Computed values

SnWO5 in Pmn21 by PBEsol (remark: without LO-TO splitting) => highest-frequency Γ mode without LO–TO splitting 970 cm^-1
Nb4AsP3 in C2 by LDA => D(E) averaged from about 0.4 eV below to about 0.4 eV above E_F 0.275 states/eV per atom
L12 Ag₃Mg by PBEsol => atomic volume 17.0 Å³ per atom; vs lab value: volume = 17.34 Å³/atom (diffraction)
8H-ZnS, -0.5% biaxial strain in the (10-10) plane by Stillinger-Weber (force field) => atomic volume 19.7 Å³ per atom; vs lab value: unstrained ZnS (8-layer polytype, P63mc): volume = 19.71 Å³/atom (diffraction)
Al₂GaP₃ in P3m1 by GW (G₀W₀@PBE) => calculated direct gap E_g,dir 2.902 eV
Ni₆FeMn in Fm3̄m, -0.75% biaxial strain in the (001) plane by PBEsol => mass per unit volume 9.022 g/cc, average nearest-neighbour interatomic distance 2.457 Å, d_min(Mn–first shell) 2.457 Å, longest Mn–neighbour distance in the first coordination sphere 2.476 Å, out-of-plane strain normal to (001) 0.828 %
GaInO₃ in Cm, +3% uniaxial strain along [010] by GLLB-SC => conduction-band effective mass 0.25 m₀
MoTiN in I4̄m2 by PBEsol => formation energy -0.97 eV/atom
Hf₅C₂N₃ in C2/m by PBE => formation energy -1.52 eV/atom
Zr₂SrBaO₆ in Amm2, -2.4% uniaxial strain along [001] by rigid-ion Morse (force field) (remark: doubtful) => E(ε) − E(0) 6.168 meV/atom, longitudinal stress in uniaxial tension (+) or compression (−) -5.656 GPa
Zr₂HfS₆ in P3̄m1 by PBEsol => cell length a 4.686 Å, lattice parameter c 8.693 Å, mass per unit volume 5.558 g/cc, average nearest-neighbour interatomic distance 2.532 Å, d_min(Zr–first shell) 2.537 Å, longest Zr–neighbour distance in the first coordination sphere 2.732 Å
L10 PtNi, spins alternating (110) planes by PBEsol => atomic volume 12.7 Å³ per atom